Computed values

Task: estimate the DFT (r2SCAN) result for LiCa2Ga3 in Cm.
Answer: magnetic moment per atom 0.0 μB per atom

Task: estimate the r2SCAN+rVV10 result for the (010) surface of Hg5Pb in Pmmn.
Answer: workfunction 4.0 eV

Q: What does Boltzmann equation in r2SCAN, with Mg's mass set to 40.1 give for ordered Mg0.125Zn0.875O in P3m1 (temperature: 300, mass of: Mg, mass: 40.1)?
A: The four-phonon scattering fraction for heat-carrying modes at room temperature from the Boltzmann transport equation with r2SCAN and an altered atomic mass for one element is 10.4 %, the κ-weighted median phonon MFP at room temperature with mass substitution on one element (Boltzmann transport, r2SCAN meta-GGA) is 152.3 nm, the lattice thermal conductivity along the a axis at room temperature from the Boltzmann transport equation in r2SCAN with the atomic mass of one element changed is 30.85 W/mK, the b-axis lattice thermal conductivity at room temperature (BTE, r2SCAN) with the atomic mass of one element changed is 30.85 W/mK and the phonon thermal conductivity in the c direction at room temperature from the BTE with r2SCAN force constants and one element assigned a different mass is 37.23 W/mK.

Task: estimate the hybrid DFT (HSE06) result for ZrSn(BO3)2 in R-3.
Answer: computed smallest direct band-gap energy Eg,dir 4.69 eV, computed band gap including spin-orbit coupling 4.57 eV, volumetric mass density 4.46 g/cc and energy relative to competing phases 76 meV atom⁻¹

Q: What does DFT (r2SCAN) give for the (01-3) face of La4Ce7O20 in P-1?
A: The specific surface energy is 0.8 J m⁻².

Task: estimate the r2SCAN, from the Fermi surface result for ZrNb2C3 in Immm.
Answer: mean plasma energy ħω_p 6.10 eV

Task: estimate the vdW-DF-cx result for Ge2AsS2 in C2/m.
Answer: magnetic moment per atom 0.0 μB per atom

Task: estimate the DFT (r2SCAN) result for the (0001) surface of Lu6UO12 in R-3.
Answer: VBM depth below vacuum 6.1 eV

Task: estimate the DFT (r2SCAN) result for CaTaN2 in R-3m.
Answer: computed bandgap 0.0 eV

Q: What does DFT (r2SCAN) give for the (10-10) surface of Ru2Al3 in P-3m1?
A: The specific surface energy is 1.9 J m⁻².

Q: What does DFT (r2SCAN) give for the (001) face of LaGeS3 in P2_1/c?
A: The specific surface energy is 0.5 J m⁻².

Task: estimate the hybrid DFT (HSE06) result for Cd2SeS in P3m1.
Answer: computed bandgap 1.7 eV

Q: What does r2SCAN+U give for the (10-14) face of CaNi(CO3)2 in R-3?
A: The VBM depth below vacuum is 6.3 eV.

Task: estimate the r2SCAN+rVV10 result for Al4CO4 in Cmc2_1.
Answer: volume 12 Å^3/atom
Experiment gives Al4CO4 (Cmc21) a volume of 12.46 Å³/atom (diffraction).

Task: estimate the DFT (r2SCAN) result for the (21-30) face of ThRhGa in P-62m.
Answer: specific surface energy 1.4 J m⁻²

Task: estimate the DD-RSH-CAM with spin-orbit coupling result for CdAl4As4S in P1.
Answer: computed lowest direct band-to-band transition energy minus band gap in DD-RSH-CAM 0.13 eV

Task: estimate the r2SCAN+rVV10 result for Y2Sn3Sb in I4_1/amd.
Answer: shear modulus 39 GPa and E 98 GPa

Q: What does r2SCAN+rVV10 give for PbHgS in Cmme?
A: The magnetic moment per atom is 0.0 μB per atom.

Q: What does BSE on r2SCAN give for ZnNiF6 in R-3?
A: The linear dichroism in F K-edge XAS is 0.11 Mb and the energy of the first F K-edge peak below the conduction band minimum (BSE) is 2.9 eV.

Q: What does r2SCAN+rVV10 give for rocksalt NbC in Fm-3m?
A: The volumetric mass density is 7.78 g/cc, the energy relative to competing phases is -5 meV atom⁻¹, the cohesive energy Ec is 7.91 eV atom⁻¹ and the electronic density of states at the Fermi level N(EF) is 0.35 per eV per atom.
In experiments on it, the density is 7.82 g/cm³ (cubic, theoretical (fully dense)) and the cohesive energy is 8.17 eV per atom (cubic, atomization energy from thermochemical data at 298 K).

Task: estimate the DFT (PBEsol) result for Sr5Hg2 in C2/c.
Answer: shear modulus 6 GPa and E 17 GPa

Q: What does r2SCAN+U, Reuss's bound at 300 K give for Mg2NiO3 in C2/m?
A: The B_Reuss at room temperature at the r2SCAN+U level is 171.7 GPa.

Q: What does r2SCAN+U give for orthorhombic TmCrO3 (remark: 4f moments left out)?
A: The maximum atomic magnetic moment μ_max is 2.37 μB, the magnetization is 0.00 T and the E(lowest non-FM order) − E(FM) is -20 meV per magnetic atom.
When TmCrO3 (Pnma) is measured, the ordered moment is 2.58 μB (for Cr, 4.2 K).

Q: What does DFT (r2SCAN) give for NiTa8C4S8 in P-3m1?
A: The magnetic moment per atom is 0.0 μB per atom.